{"compound": "Rh4Cu", "space_group": "No. 166", "method": "r2SCAN meta-GGA", "incompressibility [GPa]": 253}
{"compound": "Hf2TeBr2", "space_group": "No. 194", "system": "(0001) face", "method": "r2SCAN meta-GGA", "surface energy σ [J/m^2]": 0.03}
{"compound": "ScZrMn3Co", "space_group": "No. 36", "method": "r2SCAN meta-GGA", "remark": "the magnetic order is undecided", "magnetic moment per atom [Bohr magnetons per atom]": 0.42}
{"compound": "Ca2Cu2Te3", "space_group": "No. 12", "system": "nonmagnetic calculation", "method": "r2SCAN meta-GGA", "density [g cm⁻³]": 5.23, "cohesive energy E_c [eV per atom]": 3.79}
{"compound": "CoTa2O7", "space_group": "No. 2", "method": "r2SCAN+U+rVV10", "calculated smallest direct gap [eV]": 1.44}
{"compound": "Ca2Mg2OF6", "space_group": "No. 227", "method": "HSE06 hybrid DFT", "calculated smallest direct gap [eV]": 5.76}
{"compound": "Y2MoN4", "space_group": "No. 227", "method": "r2SCAN meta-GGA", "cell volume per atom [Å³ per atom]": 14.1}
{"compound": "Co3Ni4Pt", "space_group": "No. 38", "method": "r2SCAN meta-GGA", "modulus of elasticity in shear [GPa]": 78, "modulus of elasticity [GPa]": 211}
{"compound": "α-Fe2O(PO4)", "method": "r2SCAN+U", "largest local moment [μ_B]": 3.89, "magnetization [T]": 0.00, "lowest energy among non-FM spin configurations, referenced to FM [meV per magnetic atom]": -81, "experiment": "ordered moment 4.22 μB (for Fe, the larger of two iron sites, at 12.1 K)"}
{"compound": "Cr2RuS5", "space_group": "No. 194", "method": "r2SCAN+rVV10", "density [g cm⁻³]": 4.20, "signed distance to the hull of all other phases (positive above) [meV/atom]": 215, "cohesive energy E_c [eV per atom]": 4.42, "DOS(E_F) [per eV per atom]": 0.05}
{"compound": "Cd4AlPTe4", "space_group": "No. 113", "method": "r2SCAN+rVV10", "formation energy [eV per atom]": -0.51}
{"compound": "Mn2Ni2SbTe", "space_group": "No. 216", "method": "r2SCAN meta-GGA", "magnetic moment per atom [Bohr magnetons per atom]": 1.50}
{"compound": "SrScO2", "space_group": "No. 11", "method": "r2SCAN meta-GGA", "magnetic moment per atom [Bohr magnetons per atom]": 0.01}
{"compound": "TiO2 (titanium dioxide)", "space_group": "No. 5", "method": "r2SCAN meta-GGA", "Debye average elastic wave velocity (v_m) [km s⁻¹]": 3.12, "maximum speed of sound in any direction [km s⁻¹]": 6.79, "minimum sound velocity over all directions [km s⁻¹]": 1.84, "polycrystalline acoustic impedance [MRayl]": 15.1, "minimum lattice thermal conductivity at 300 K (Cahill model) [W/m·K]": 0.93}
{"compound": "CuAl2SbO6", "space_group": "No. 2", "method": "r2SCAN+rVV10", "density [g cm⁻³]": 5.49, "signed distance to the hull of all other phases (positive above) [meV/atom]": 75, "cohesive energy E_c [eV per atom]": 5.44}
{"compound": "BaMgSb2", "space_group": "No. 187", "method": "r2SCAN+rVV10", "cell volume per atom [Å³ per atom]": 34.3}